Calculated properties

SnTe (R3m)
functional: HSE06 hybrid DFT
calculated band gap: 0.51 eV
experiment: SnTe (phase not stated): band gap = 0.3 eV (4.2 K, direct, band order inverted at L)

potassium azide (KN3) (R-3m)
functional: MS1
calculated band gap: 4.58 eV

tantalum boride (Ta3B4) (Immm)
functional: HSE06 hybrid DFT
calculated band gap: 0.00 eV

B2CaSe4 (Cccm), on the lattice of CaB2S4
functional: HSE06 hybrid DFT
calculated band gap: 1.95 eV

tantalum molybdenum arsenide (Ta3MoAs4) (C2)
functional: r2SCAN+SOC
calculated band gap: 0.00 eV

HfTiAu2 intermetallic (P4mm)
functional: OFR2
calculated band gap: 0.00 eV

CdIn4Sb4Se (R3m)
functional: HSE12+SOC
calculated band gap: 0.22 eV

wurtzite beryllium monosulfide, at 16 GPa
functional: HSE12s
calculated band gap: 4.11 eV
experiment: BeS (F-43m) at ambient pressure: band gap = 5.5 eV

Ir5Al3 (Cmmm)
functional: DFT (PBEsol)
calculated band gap: 0.00 eV

calcium indium chloride (CaInCl3) (Cmcm)
functional: TASK
calculated band gap: 4.88 eV

BeCN2 (I-4m2), +1% uniaxial strain along [001]
functional: DFT-LDA
calculated band gap: 3.41 eV

strontium nickel arsenide (SrNi2As2) (I4/mmm), +1.5% biaxial strain in the (100) plane
functional: HSE06 hybrid DFT
calculated band gap: 0.00 eV
experiment: unstrained SrNi2As2 (I4/mmm): band gap = 0 eV (a metal, no gap)

BaSr3Li4Sb4 (C2/m)
functional: r2SCAN+SOC
calculated band gap: 0.99 eV

C2GeSi (P-6m2)
functional: PBEsol+D3(BJ)+SOC
calculated band gap: 1.51 eV

barium aluminum zirconium oxide (BaAl2ZrO6) (P-3m1), on the lattice of PbAl2ZrO6
functional: MN15-L
calculated band gap: 2.47 eV

Ti4Pt4SiGe3 (P-43m)
functional: DFT-LDA
calculated band gap: 0.87 eV